Simulation summary

Ti6PdSe2 (P-62m) by HSEsol -> V/N 15.6 A^3/atom
C8O4Te2 (Pnnm), +3% equibiaxial strain in (001), other strain components zero by vdW-DF3-opt1 -> computed smallest direct gap 0.976 eV
HfTiC (R3m) by DFT (r2SCAN) -> V/N 15.0 A^3/atom
Ag2CaCl4 (C2/m) by DFT-PBEsol -> computed band-gap energy 2.34 eV
In2Al4As5P (P3m1) by optB88-vdW (remark: doubtful: it includes the strain energy of another functional's geometry) -> enthalpy of formation -0.46 eV per atom
Cd2Be4Se3S3 (P1) by hybrid DFT (HSE06) -> computed smallest direct gap 3.606 eV
ScCuTe2 (R-3m) by DFT-PBEsol -> softest optical mode frequency at q = 0 (negative if unstable) 22.74 cm-1
PbSnS2 (P-1) by HSE12 -> computed band-gap energy 1.22 eV [expt.: PbSnS2 (Pnma): optical gap = 1.05 eV]
Cr5B3 (I4/mcm), (001) plane strained biaxially by +1.5% by r2SCAN+rVV10 -> computed band-gap energy 0.00 eV [expt.: unstrained Cr5B3 (I4/mcm): band gap = 0 eV (metallic, no gap)]
Ti2Ni3 (Cmcm), under uniaxial strain of +3% in the [100] direction by MACE-MPA-0 (machine-learned potential) -> strain energy 4.765 meV atom⁻¹, longitudinal stress in uniaxial tension (+) or compression (−) 3.795 GPa
BaCoO2 (Cmme), (010) plane strained biaxially by -0.75% by DFT-PBEsol -> unit-cell parameter a 5.390 Å, unit-cell edge length b 5.471 Å, lattice constant c 7.601 Å, crystal density 6.763 g/cm^3, mean nearest-neighbour (NN) spacing 2.136 Å, minimum first-shell coordination distance d_min of Ba 2.604 Å
Cd3SnTe4 (Pm-3m), +2.25% shear strain between [110] and [001] by DFT (LDA) -> N(E) within ~0.2 eV of E_F 0.210 states/eV per atom, strain energy 0.880 meV atom⁻¹, σ_shear 0.470 GPa
Y2ScGaO6 (R-3), on the lattice of Y2ScAlO6 by DFT-PBEsol -> threshold energy for strong absorption (10 per micrometer) 5.293 eV, optical reflectivity at a wavelength of 589 nm 14.60 %, refractive index n (λ = 589 nm) 2.237, Im(ñ) at 589 nm 0.000, refractive index n (λ = 193 nm) 3.060, Im(ñ) at 193 nm 1.053
Fr2ZnCdAs2 (P-6m2), (0001) plane strained biaxially by +1.5% by DFT-PBEsol -> V/N 33.8 A^3/atom
LiScRhPt (F-43m) by PET-MAD-S 1.6 (machine-learned potential) (remark: without LO-TO splitting) -> highest optical phonon frequency at Γ 397 cm-1
TiPd2 (I4/mmm), P = 20 GPa by DFT (LDA) -> N(E) within ~0.2 eV of E_F 0.641 states/eV per atom, average band velocity magnitude at E_F 3.512 10⁵ m/s
TaWMo4CuIr (Pmm2), +3% equibiaxial strain in (010), other strain components zero by MACE-MPA-0 (machine-learned potential) -> strain energy 47.68 meV atom⁻¹, average of the two in-plane principal stresses (tension taken as positive) 14.80 GPa
GeP (Cmc2_1), using the SiP cell parameters by HSE06+D3(BJ) -> computed band-gap energy 1.54 eV [expt.: unstrained GeP (C2/m): band gap = 0.9 eV]
Ti2CN (C2/m), under uniaxial strain of +3% in the [100] direction by DFT-PBEsol -> N(E) within ~0.2 eV of E_F 0.326 states/eV per atom, strain energy 12.04 meV atom⁻¹, longitudinal stress in uniaxial tension (+) or compression (−) 13.91 GPa
UFe2P2 (P4/nmm), +1.5% biaxial strain in the (001) plane by DFT-PBEsol -> perpendicular strain ε_⊥ along the (001) normal -1.292 %
WVS2Te2 (P-6m2), spin-paired calculation by DFT-PBEsol -> N(E) within ~0.4 eV of E_F 0.727 states/eV per atom
Hg5BeS3Se3 (P3m1) by PET-MAD-S 1.6 (machine-learned potential) -> enthalpy of formation -0.31 eV per atom
CuGeO3 (R3c) by r2SCAN+D3(BJ) -> N(E) within ~0.2 eV of E_F 0.418 states/eV per atom, spin polarisation of the electronic states near the Fermi level -100 %, max. atomic spin moment m_s 0.644 Bohr magnetons
Cd3HgS4 (Amm2), (010) plane strained biaxially by -0.75% by DFT (LDA) -> V/N 24.8 A^3/atom
CsScS2 (P6_3/mmc) by r2SCAN+SOC -> V/N 25.9 A^3/atom
Cd5Zn2S6Se (R3m), -3% uniaxial strain along [0001] by DFT-PBEsol -> computed band-gap energy 1.08 eV
Hf2TiVO8 (Pmm2), at 4.5 GPa by hybrid DFT (HSE06) -> total magnetic moment per atom 0.08 μB/atom
HgCdSeTe (P-4m2), Pmm2-ordered, unlike-pair fraction 33% by PET-OMat-S (machine-learned potential) -> V/N 33.4 A^3/atom
Ca2BiInS5 (Cmc2_1), P = 2 GPa by N12 -> reciprocal of the direction-averaged inverse hole effective mass 0.655 m_e
SrPb2Te3 (P-3m1), on the lattice of SrSn2Te3 by DFT-PBEsol -> conduction-band effective mass 0.16 m_e
VOF (P4_12_12) by MACE-MPA-0 (machine-learned potential) -> V/N 11.5 A^3/atom
In3Sb2As (I4/mmm) by SCAN -> N(E) within ~0.2 eV of E_F 0.549 states/eV per atom